Computed values

body-centered cubic lithium; optB88-vdW; isotropic shear modulus 4.46 GPa; orientation-averaged Young's modulus 12.1 GPa; isotropic Poisson ratio ν 0.355; elastic stiffness constant C<sub>11</sub> 14.9 GPa; elastic stiffness constant C<sub>12</sub> 13.4 GPa; elastic stiffness constant C<sub>13</sub> 13.4 GPa; vs observed: shear modulus 4.4 GPa (Voigt-Reuss-Hill average of measured elastic constants), Young's modulus 11.7 GPa (bcc), Poisson's ratio 0.3734 (298 K, quasi-isotropic), C11 13.42 GPa (bcc, single crystal, 298 K, adiabatic), C12 11.4 GPa (single crystal, 298 K, adiabatic)
cubic Laves phase Cu<sub>2</sub>Mg; BLYP; isotropic shear modulus 29.7 GPa; orientation-averaged Young's modulus 79.5 GPa; isotropic Poisson ratio ν 0.339; elastic stiffness constant C<sub>11</sub> 111 GPa; elastic stiffness constant C<sub>12</sub> 68.1 GPa; elastic stiffness constant C<sub>13</sub> 68.1 GPa; vs observed: shear modulus 36 GPa (Voigt average from measured stiffnesses), C11 123 GPa, C12 71.7 GPa
α-germanium telluride; optB86b-vdW; isotropic shear modulus 27.9 GPa; orientation-averaged Young's modulus 67.1 GPa; isotropic Poisson ratio ν 0.201; elastic stiffness constant C<sub>11</sub> 94.6 GPa; elastic stiffness constant C<sub>12</sub> 17.6 GPa; elastic stiffness constant C<sub>13</sub> 22.0 GPa; vs observed: shear modulus 23.4 GPa (ultrasonic pulse-echo time of flight), Young's modulus 58.5 GPa (rhombohedral, ceramic, 300 K, derived from ultrasonic sound velocities), Poisson's ratio 0.27 (resonant ultrasound spectroscopy at room temperature)
YLF (YLF); vdW-DF-cx; isotropic shear modulus 31.6 GPa; orientation-averaged Young's modulus 84.1 GPa; elastic stiffness constant C<sub>12</sub> 53.1 GPa; vs observed: shear modulus 35 GPa (Voigt average of ultrasonic elastic constants), Young's modulus 75 GPa (tetragonal, single crystal, 300 K), C12 60.9 GPa (ultrasonic)
K (Im-3m); AM05; isotropic shear modulus 1.28 GPa; orientation-averaged Young's modulus 3.41 GPa; isotropic Poisson ratio ν 0.335; elastic stiffness constant C<sub>11</sub> 3.9 GPa; elastic stiffness constant C<sub>12</sub> 3.2 GPa; elastic stiffness constant C<sub>13</sub> 3.2 GPa; vs observed: shear modulus 1.3 GPa (bcc), Young's modulus 3.6 GPa (bcc), Poisson's ratio 0.35 (bcc, polycrystal, derived from measured elastic moduli), C11 3.7 GPa (cubic, single crystal, 295 K), C12 3.15 GPa (bcc, single crystal, 295 K, adiabatic)
body-centered cubic sodium; LAK; isotropic shear modulus 2.98 GPa; orientation-averaged Young's modulus 7.96 GPa; isotropic Poisson ratio ν 0.335; elastic stiffness constant C<sub>12</sub> 7.5 GPa; elastic stiffness constant C<sub>13</sub> 7.5 GPa; vs observed: shear modulus 2.53 GPa (bcc, 298 K), Young's modulus 6.8 GPa (bcc), Poisson's ratio 0.361 (Voigt-Reuss-Hill average of measured elastic constants), C12 6.25 GPa (single crystal, 298 K)
cubic strontium fluoride (Fm-3m); LAK; isotropic shear modulus 35.6 GPa; vs observed: shear modulus 35 GPa (cubic, 293 K, polycrystal average from single-crystal data)
cubic sodium iodide (NaI) (Fm-3m); SCAN; isotropic shear modulus 10.1 GPa; elastic stiffness constant C<sub>12</sub> 8.2 GPa; elastic stiffness constant C<sub>13</sub> 8.2 GPa; vs observed: shear modulus 8.4 GPa, C12 9.12 GPa (300 K)